Computed values

r²SCAN+U gives Co$_{4}$OCl$_{6}$ [F$\bar{4}$3m] an average volume per atom of 23.3 Å3/atom.
HSEsol predicts that KNaAl2S4 [C2] has an average volume per atom of 24.9 Å3/atom.
r²SCAN gives Eu$_{2}$NH$_{2}$ [P$\bar{3}$m1] an average volume per atom of 14.9 Å3/atom.
rev-vdW-DF2 predicts that LiY$_{2}$TeBr$_{5}$ [P1] has an average volume per atom of 26.1 Å3/atom.
In experiments on Li2WO4 (C2/c), the volume is 10.36 Å³/atom (diffraction). r²SCAN predicts that Li$_{2}$WO$_{4}$ (dilithium tungstate) [I$\bar{4}$] has an average volume per atom of 13.4 Å3/atom.
r²SCAN+U gives LiGa$_{4}$VO$_{8}$ [C2/m] an average volume per atom of 9.9 Å3/atom.
r²SCAN+rVV10 predicts that ZrH$_{2}$Si$_{2}$O$_{5}$ [C2] has an average volume per atom of 15.7 Å3/atom.
r²SCANh predicts that ZnBeSe2 [Pmc21] has an average volume per atom of 19.8 Å3/atom.
GGA-PBE predicts that Hf$_{2}$SbS$_{5}$Br [P1] has an average volume per atom of 35.1 Å3/atom.
r²SCAN predicts that YCo$_{4}$Ge$_{2}$ [P4$_{2}$/mnm] has an average volume per atom of 14.1 Å3/atom.
Experimentally, LiAlO2 (P41212) has a volume of 10.52 Å³/atom (diffraction). r²SCAN predicts that LiAlO2 [P63mc] has an average volume per atom of 8.1 Å3/atom.
r²SCAN gives ReSiB [I4mm] an average volume per atom of 10.9 Å3/atom.
r²SCAN predicts that Mn$_{3}$Ni$_{4}$Cu$_{2}$Ga$_{3}$ [Immm] has an average volume per atom of 12.3 Å3/atom.
r²SCAN gives KTcO(PO$_{4}$) [C2/m] an average volume per atom of 12.4 Å3/atom.
r²SCAN gives LiIrGe [P4/nmm] an average volume per atom of 16.8 Å3/atom.
r²SCAN gives Li$_{2}$ScTa$_{2}$N$_{5}$ [C2/m] an average volume per atom of 10.3 Å3/atom.
Experiment gives AgNbO3 (Pbcm) a volume of 12.15 Å³/atom (292 K, diffraction). r²SCANh predicts that AgNbO3 [Pbcm] has an average volume per atom of 12.2 Å3/atom.
r²SCAN predicts that RbBaF$_{3}$ [R$\bar{3}$] has an average volume per atom of 23.9 Å3/atom.
HSEsol predicts that Mg$_{3}$TeSe$_{2}$ [Imm2] has an average volume per atom of 28.1 Å3/atom.
r²SCAN predicts that LaYCoN3 [Imm2] has an average volume per atom of 13.7 Å3/atom.
r²SCAN predicts that Li$_{5}$Fe$_{2}$N$_{4}$ [I222] has an average volume per atom of 9.6 Å3/atom.
optB86b-vdW gives clogauite (PbBi$_{4}$Te$_{4}$S$_{3}$) an average volume per atom of 30.7 Å3/atom.
Experimentally, NiB (Cmcm) has a volume of 8.02 Å³/atom (diffraction). GGA-PBE gives NiB (nickel monoboride) [Pnma] an average volume per atom of 8.1 Å3/atom.
In experiments on Cu2ZnSnSe4 (I-42m), the volume is 22.93 Å³/atom (diffraction). r²SCAN+rVV10 gives kesterite-type copper zinc tin selenide an average volume per atom of 22.8 Å3/atom.
r²SCAN+rVV10 gives K$_{3}$Bi$_{2}$Br$_{9}$ [P1] an average volume per atom of 35.1 Å3/atom.
GGA-PBE predicts that BaS2O7 [P21/m] has an average volume per atom of 19.5 Å3/atom.
r²SCAN+U predicts that ThVF$_{6}$ [Fm$\bar{3}$m] has an average volume per atom of 20.0 Å3/atom.
r²SCAN predicts that Eu$_{2}$Rh$_{11}$H$_{6}$ [P4/mmm] has an average volume per atom of 12.4 Å3/atom.
r²SCAN+rVV10 predicts that KRe$_{3}$O$_{2}$N$_{4}$ [Cm] has an average volume per atom of 14.9 Å3/atom.
GGA-PBE predicts that TiIrSi [Pnma] has an average volume per atom of 14.7 Å3/atom.
r²SCAN gives Ag2AlBS4 [Pc] an average volume per atom of 18.7 Å3/atom.
r²SCAN gives CdCo$_{2}$Mn$_{3}$O$_{8}$ [C2/m] an average volume per atom of 10.9 Å3/atom.